Simulation summary

La3ScO (space group Pm-3m) by DFT-r2SCAN → Poisson's ratio (Hill average) 0.269, longitudinal speed of sound in a polycrystal 4.127 km/s, transverse speed of sound in a polycrystal 2.320 km/s, elastic Debye temperature 256.4 K
ordered Sn0.2Si0.8C (space group R3m) by DFT-PBEsol → calculated smallest direct gap 1.967 eV
ScPt2Al (space group P63/mmc), on the lattice of ScPt2Sn by DFT-r2SCAN → density of states within about 0.2 eV of the Fermi level 0.631 states/eV per atom
MgTaNi2 (space group P4/mmm) by OFR2 → volume 14.6 Å³ per atom
Ag3Al (space group Pmm2), on the lattice of Ag3In by DFT-r2SCAN → mean distance to the nearest neighbour 2.875 Å, mean distance from the Al site to its 12 nearest neighbours 2.972 Å
Ag2HgSbTe4 (space group I-42m) by DFT-PBEsol → bulk modulus 44 GPa
GeH4 (space group C2/c), at 8 GPa by rVV10 → calculated smallest direct gap 4.849 eV
Ga3Al2P3As2 (space group R3m) by PET-OMAD-S (machine-learned potential) → elastic constant C44 36.62 GPa, Poisson's ratio (Hill average) 0.266, Vickers hardness (empirical estimate) 6.225 GPa, longitudinal speed of sound in a polycrystal 5.714 km/s, transverse speed of sound in a polycrystal 3.228 km/s, elastic Debye temperature 386.0 K
Nb2Ru2CN (space group Pm) by DFT-PBEsol (remark: without LO-TO splitting) → highest zone-center phonon frequency 623 cm⁻¹
NaCdPTe4 (space group I-4) by DFT-PBEsol (remark: without LO-TO splitting) → highest zone-center phonon frequency 353 cm⁻¹
LaRuGe (space group P4/nmm) by PET-OMat-S (machine-learned potential) → volume 22.4 Å³ per atom
KNaSbH (space group P3m1) by DFT-PBEsol → volume 28.0 Å³ per atom
ordered PbSe0.2Te0.8 (space group C2/m), +3% biaxial strain in the (010) plane by PET-OMat-S (machine-learned potential) → energy relative to the unstrained cell 12.20 meV/atom, mean in-plane stress, positive in tension 1.834 GPa
SrH2PbO2BrCl (space group Cm) by G0W0+BSE → binding energy of the lowest direct exciton 0.553 eV, energy of the lowest bright exciton 4.328 eV, refractive index at 589 nm with excitons 2.077
MgCd2HgS4 (space group P3m1) by HISS+SOC → calculated smallest direct gap 2.186 eV, hole mass (harmonic mean over directions) 0.437 m_e
CsNa2Bi (space group Pmmn), -1% uniaxial strain along [010] by DFT-PBEsol (remark: without LO-TO splitting) → highest zone-center phonon frequency 178 cm⁻¹
Mg4Bi2O (space group I4/mmm) by r2SCAN+rVV10 → volume 20.1 Å³ per atom
Mg2Pb3S5 (space group R-3m) by DFT-r2SCAN (remark: without LO-TO splitting) → highest zone-center phonon frequency 324 cm⁻¹
YZrInGa (space group P4mm) by TPSS (remark: doubtful) → mean Fermi velocity 2.910 10⁵ m/s
ZrGe (space group Cmcm) by SCAN → volume 18.6 Å³ per atom
Pb4Se2STe (space group Cm), +2% uniaxial strain along [001], other dimensions held by MS-B86bl → calculated band gap 0.75 eV
SiC (space group C2/m), -3.6% uniaxial strain along [100], other dimensions held by GFN1-xTB (tight binding) (remark: without LO-TO splitting) → highest zone-center phonon frequency 925 cm⁻¹ [measured: unstrained SiC (3-layer polytype, F-43m): highest zone-centre phonon = 795 cm⁻¹ (Raman)]
Se2Br (space group C2/m) by PET-MAD-S 1.6+D3(BJ) (machine-learned potential) → formation energy -0.15 eV per atom
RbKPdC2 (space group P3m1) by mBJ → calculated band gap 2.13 eV